Calculated properties

MACE-MPA-0+D3(BJ) (machine-learned potential) gives paraelectric lithium metaniobate a volume of 10.9 Å³/atom. Experiment gives it a volume of 10.29 Å³/atom (diffraction).

PBEsol predicts that CaMg2N2 (P-3m1) has a volume of 13.0 Å³/atom.

SevenNet-0 (machine-learned potential) gives BaSrHfNbO6 (No. 216) a volume of 14.3 Å³/atom.

LDA gives eta2-AlCu a volume of 13.2 Å³/atom. In the lab, AlCu (C2/m) shows a volume of 14.03 Å³/atom (diffraction).

r2SCAN predicts that intermetallic TaCuAl (No. 38) has a volume of 14.4 Å³/atom.

PBE gives intermetallic NbMn2Al (No. 225) a volume of 13.5 Å³/atom.

PBE+D3(BJ) gives PbZnSiS4 (No. 160) (under biaxial strain of -0.5% in the (0001) plane) a volume of 22.0 Å³/atom.

LDA predicts that 1T-hafnium(IV) sulfide (No. 164) (under biaxial strain of -3.6% in the (0001) plane) has a volume of 19.5 Å³/atom.

PBEsol predicts that ScRh6C2S2 (No. 6) has a volume of 13.2 Å³/atom.

PET-OMAD-S (machine-learned potential) gives Sc3RuIr2P3 (Amm2) (-1% biaxial strain in the (010) plane) a volume of 14.5 Å³/atom.

PBE predicts that MoGeSi (No. 107) (under biaxial strain of -2% in the (001) plane) has a volume of 14.1 Å³/atom.

PBE gives In3PAs2 (No. 5) (C2 configuration, 50% heteroatomic pairs) a volume of 28.8 Å³/atom.

rev-vdW-DF2 predicts that AsP (No. 36) has a volume of 21.0 Å³/atom.

PBEsol gives the hafnium tin nitride Hf3Sn3N8 (No. 166) (under biaxial strain of +1% in the (11-20) plane) a volume of 13.3 Å³/atom.

PBE gives FeNiSi2 (P21) (-3% biaxial strain in the (001) plane) a volume of 10.7 Å³/atom.

SCAN predicts that Si (elemental silicon) has a volume of 20.0 Å³/atom. As measured, Si (Fd-3m) has a volume of 20.02 Å³/atom (300 K, diffraction).